1. Mg2ZnO3 (P-6m2): PBE0@PBE calculated smallest direct gap 4.990 eV
2. Cs2SnBr2I4 (Imm2), +1.6% uniaxial strain along [001], other dimensions held: HSE06@PBE calculated smallest direct gap 1.281 eV; vs measured: Cs2SnBr2I4 (alloy, Fm-3m): band gap 1.4 eV (film, from diffuse reflectance spectra)
3. SrC2N2Se2 (C2/c): DFT-PBEsol calculated smallest direct gap 3.254 eV
4. ordered Cd0.5Zn0.5SnO3 (R3): DFT-PBE calculated smallest direct gap 1.367 eV